Calculated properties

compound	space group	case	functional	remark	theoretical E_gap [eV]	expt.
MgZnO2	R-3m	(11-20) surface, 4.5 Å film	PBE+D3	doubtful: the gap is so narrow that the bands may be crossed or inverted	0.02	Mg0.5Zn0.5O (alloy): band gap 4.5 eV (film, metastable solid solution)
ordered In₀.₅Ga₀.₅N	#156	(112̄0) slab, 10.1-Å-thick slab	HSE06@PBE	-	1.62	In0.5Ga0.5N (alloy, wurtzite, P63mc): band gap 1.75 eV (film, 295 K, optical absorption)
TiSnS₂Se₂	#10	two-dimensional (2D) nanosheet, 1 layer thick	DFT (LDA)	-	0.00	-
PtZnGa₈	-	(010)-oriented film, ca. 12 Å thick, in the ordered crystal's own setting, outermost Ga sites occupied by Al	DFT-PBE	-	0.00	-